Li3MnSiO4(CO3) (space group P21/m) by HSE06 hybrid DFT -> calculated bandgap 3.53 eV
orthorhombic dipotassium tetrathiomolybdate (space group Pnma) by r2SCAN+rVV10 -> volume 27.3 Å3/atom [expt.: volume 27.52 Å³/atom (153 K, diffraction)]
monoclinic ZnIn$_4$Ga$_3$ (space group C2/m) by r2SCAN meta-GGA -> real part of the relative permittivity at 633 nm -44, imaginary dielectric function ε$_2$(633 nm) 27
orthorhombic FrBi$_2$F$_7$ (space group Cmmm) by r2SCAN meta-GGA -> n(Bi 6s) per atom summed over filled states 1.9, occupied Bi 6s band centre relative to the VBM -7.72 eV, n(Bi 6p) per atom summed over filled states 0.9, occupied Bi 6p band centre relative to the VBM -4.65 eV, n(F 2p) per atom summed over filled states 5.7, occupied F 2p band centre relative to the VBM -3.28 eV
orthorhombic Ca$_3$PbTe$_4$ (space group Pmmm) by r2SCAN shifted to the HSE06 gap + spin-orbit coupling -> calculated energy difference ΔE (absorption onset minus band gap) 0.02 eV, lowest photon energy with direct absorption coefficient α$_{dir}$ ≥ 10 μm⁻¹ 1.80 eV, ideal solar conversion efficiency of a 0.5 micron thick PV cell without phonon-assisted absorption 28.3 %
Na2CoPdO4 (space group P2/m) by r2SCAN+U -> EFG tensor eigenvalue V$_{zz}$ for Co 3.41 ×10²¹ V/m², Co-site field-gradient asymmetry parameter 0.28, absolute value of eQV_zz/h at the cobalt nucleus 34.7 MHz, highest Co NQR frequency 7.37 MHz
AgBe4SbO7 (space group P6_3mc, No. 186) by r2SCAN meta-GGA -> m$_e$* in the ab plane 0.38 m₀, electron effective mass m$_e$* along the c direction 0.43 m₀
Tl4CdPu3O12 (space group Im-3m) by r2SCAN+U -> n(Pu 6d) per atom summed over filled states 1.7, occupied Pu 6d band centre relative to the VBM -4.14 eV, n(Pu 5f) per atom summed over filled states 4.7, occupied Pu 5f band centre relative to the VBM -2.14 eV, n(O 2p) per atom summed over filled states 4.6, occupied O 2p band centre relative to the VBM -2.64 eV
triclinic KTl$_2$TiCl$_6$ (space group P-1) by r2SCAN+U+rVV10 -> shortest Ti–Cl bond length 2.41 Å, shortest K–Cl bond length 3.01 Å, shortest Tl–Cl bond length 3.17 Å
cubic barium calcium tungsten oxide by GW (G0W0 from r2SCAN) -> calculated bandgap 4.76 eV [expt.: Ba2CaWO6 (I4/m): band gap 3.6 eV (powder, diffuse reflectance)]
tetragonal Y$_2$PtAu$_3$Al$_4$ (space group P-4m2) by r2SCAN meta-GGA -> formation energy per atom -0.88 eV atom⁻¹
monoclinic NiPdS$_4$ (space group C2/c) by r2SCAN+rVV10 -> NN S–S separation 2.08 Å, shortest Ni–S bond length 2.15 Å, shortest Pd–S bond length 2.27 Å
Ca2LaAu3 (space group Cmmm) by r2SCAN meta-GGA -> bare plasma frequency ω$_{pl}$ 4.87 eV, RMS Fermi velocity 6.24 ×10⁵ m/s, figure of merit ρ$_{0λ}$ 13.8 ×10⁻¹⁶ Ω m², ω$_p$,min 4.05 eV, largest intraband plasma frequency 5.35 eV, resistivity × MFP along the best axis 12.1 ×10⁻¹⁶ Ω m²
delafossite CuFeO2 (space group R-3m) by r2SCAN+U -> K/μ 3.06, longitudinal acoustic velocity 6.48 km/s, shear-wave speed c$_s$ 3.09 km/s, average sound velocity 3.48 km/s, Debye characteristic temperature 460 K, κ$_L$,min 1.4 W/(m·K)
RhPt4Zn5 (space group P4/mmm) by r2SCAN meta-GGA -> calculated SOC-corrected band gap 0.00 eV
triclinic C$_6$H$_5$N$_5$ (space group P-1) by r2SCAN + spin-orbit coupling -> spin splitting ΔE$_{VB}$ 0.00 meV, k-linear spin-splitting coefficient of the valence band 0.00 eV Å, conduction-band spin splitting 0.00 meV, linear spin-splitting coefficient of the conduction band 0.00 eV Å